When Na$_6$AsPO$_8$ [P23, #195] (7.5 GPa) is calculated with r²SCAN, the electron effective mass m* is 0.48 mₑ.

When HfZr$_2$N$_3$ [P$\bar{3}$m1, #164] is calculated with PBEsol, the volume per atom is 11.6 Å3/atom.

When aluminum nitride [P6$_3$/mmc, #194] ([11$\bar{2}$0] axis strained uniaxially by -0.75%) is calculated with PBE, the directionally averaged hole effective mass (harmonic mean) is 0.660 mₑ, the E$_{strain}$ is 0.836 meV atom⁻¹ and the σ$_{uniaxial}$ (tensile > 0) is -4.012 GPa.

We ran r²SCAN on TiBiAl$_2$O$_6$ [P4/mmm, #123] and found that its electronic density of states near the Fermi level (within about 0.2 eV) is 0.135 states/eV per atom, its spin polarization P close to the Fermi level is 100 % and its largest single-site spin moment (m$_{max}$) is 1.069 μ_B.

We ran LDA on MnPtGa$_2$ [Fm$\bar{3}$m, #225] (in the MnCoGa$_2$ lattice) (remark: doubtful) and found that its electronic density of states near the Fermi level (within about 0.2 eV) is 0.420 states/eV per atom.

When a sheet of ordered In$_{0.5}$Ga$_{0.5}$S$_{0.5}$Se$_{0.5}$ (under an in-plane biaxial strain of +0.5%) is calculated with HSE06@PBE, the computed energy band gap is 2.16 eV.

We ran PBEsol on rutile-type nickel(II) fluoride (remark: not the ground state) and found that its cell parameter a is 4.618 Å, its unit-cell parameter c is 3.074 Å, its calculated density is 4.898 g cm⁻³ and its ⟨d$_{NN}$⟩ is 1.986 Å. Experiment gives it a = 4.65, c = 3.084 Å (diffraction) and a density of 4.72 g/cm³ (pycnometry in benzene).

We ran HSE03 on TiO2 [P3221] and found that its computed energy band gap is 4.71 eV. As measured, TiO2 (anatase, I41/amd) has a band gap of 3.3 eV (298 K, stated as direct).

We ran rev-vdW-DF2 on Ge4S3Se [Imm2] and found that its calculated density is 4.629 g cm⁻³, its ⟨d$_{NN}$⟩ is 2.423 Å, its cell parameter a is 3.908 Å, its lattice parameter b is 7.825 Å, its unit-cell parameter c is 10.93 Å and its average Ge-site bond length (5 nearest neighbors) is 2.698 Å.

When B20 cobalt monosilicide (biaxial ε$_∥$ = +1.6%, (111) plane) is calculated with GFN1-xTB (tight binding), the volume per atom is 11.7 Å3/atom.

We ran r²SCAN on bcc indium and found that its electronic density of states near the Fermi level (within about 0.2 eV) is 0.454 states/eV per atom, its avg. Fermi velocity v$_F$ is 15.56 10⁵ m/s, its elastic constant C$_{11}$ is 36.33 GPa, its elastic constant C$_{12}$ is 41.93 GPa and its elastic constant C$_{44}$ is 6.56 GPa.

When GePb3C3Sn [Pm] (+1% biaxial strain in the (100) plane) is calculated with PBEsol, the longest Pb–neighbour distance in the first coordination sphere is 2.585 Å and the lattice strain perpendicular to the (100) planes is -0.614 %.

We ran optB88-vdW on ordered Mg$_{0.75}$Zn$_{0.25}$Se [P4/mmm, #123] and found that its electron effective mass m* is 0.24 mₑ.

When Pb2Mg3S4Se [Imm2] is calculated with PBE, the electron effective mass m* is 1.31 mₑ.

When Cd$_2$ZnSeTe$_2$ [P3m1, #156] (biaxial ε$_∥$ = +1.5%, (0001) plane) is calculated with PBEsol, the lattice strain perpendicular to the (0001) planes is -1.152 %.

We ran PBEsol on Ti$_2$CO$_2$ [I$\bar{4}$m2, #119] ([100] axis strained uniaxially by +3%) and found that its unit-cell parameter c is 11.53 Å, its calculated density is 3.692 g cm⁻³, its ⟨d$_{NN}$⟩ is 1.879 Å, its d$_{min}$(C–first shell) is 2.034 Å, its longest C–neighbour distance in the first coordination sphere is 2.044 Å and its mean strain normal to the load axis is -1.639 %.